Calculated properties

formula	space group	system	functional	volume [Å^3/atom]	observed
CsCl-type RhMn	-	-	DFT-PBEsol	13	volume = 14.10 Å³/atom (diffraction)
InGa5As3Sb3	P3m1	-	DFT-r2SCAN	27	-
Ti6Cd2Cu	Fmmm, No. 69	uniaxially strained by +1.5% along [010]	HISS	17	-
B20 nickel monosilicide	-	uniaxially strained by +2.4% along [111]	DFT (LDA)	11	unstrained NiSi (Pnma): volume = 12.09 Å³/atom (diffraction)
SrRuP	P4/nmm, No. 129	-	DFT-r2SCAN	24	-
Cu2MgSnS2Se2	C2	-	DFT-PBEsol	22	-
Y2AlGaO6	P2_1/c, No. 14	-	DFT-r2SCAN	11	-
Zn4SSeTe2	Cm	-1.5% uniaxial strain along [010]	DFT-HSE06	25	-